Computed values

| Compound | Space group | Method | Result | measured |
|---|---|---|---|---|
| Rb6V11O28 | P1 | r²SCAN+U | formation energy -2.42 eV/atom | - |
| Na2CuFe3O8 | C2/m | r²SCAN | volume 11.4 Å³/atom | - |
| NaMnSb | P4/nmm | PBE | volume 24.1 Å³/atom | - |
| ScPdP | Pnma | r²SCAN | density 6.40 g/cm³; cohesive energy 5.17 eV/atom; states at Fermi level 0.03 per eV per atom | - |
| BiTaSe3 | Pma2 | PBE | magnetic moment 0.00 μB/atom | - |
| Sr2AsF | Pmmn | r²SCAN | density 4.18 g/cm³; energy above competing phases 33 meV/atom; cohesive energy 4.23 eV/atom | - |
| Mn2TaO6 | P42/mnm | r²SCAN | density 6.92 g/cm³; cohesive energy 5.93 eV/atom; states at Fermi level 0.173 per eV per atom | - |
| molybdenum(VI) oxide | Pm | r²SCAN+rVV10 | density 4.48 g/cm³; energy above competing phases 47 meV/atom; cohesive energy 5.68 eV/atom | MoO3 (rhombic, Pnma): density 4.7 g/cm³, cohesive energy 5.5367 eV per atom (0 K) |
| CoF3 | C2/c | r²SCAN+U | largest atomic moment 3.11 μB; magnetisation 0.00 T; lead of parallel spins over the best other order -130 meV per magnetic atom | CoF3 (rhombohedral VF3 type, R-3c): ordered moment 4.4 μB (for Co, neutron diffraction) |
| BaLa2O4 | Cc | an estimate of Eu²⁺'s light (r²SCAN+U ΔSCF and a learned potential's force constants) | estimated Stokes shift of Eu²⁺ 0.71 eV; estimated width of Eu²⁺'s emission band at 300 K 344 meV | - |
| Na4PdS3 | Immm | optB86b-vdW | density 3.01 g/cm³; energy above competing phases 89 meV/atom | - |
| RbBaTaO4 | P21/m | HSE06 | calculated least direct gap 5.09 eV; density 4.22 g/cm³; energy above competing phases 65 meV/atom | - |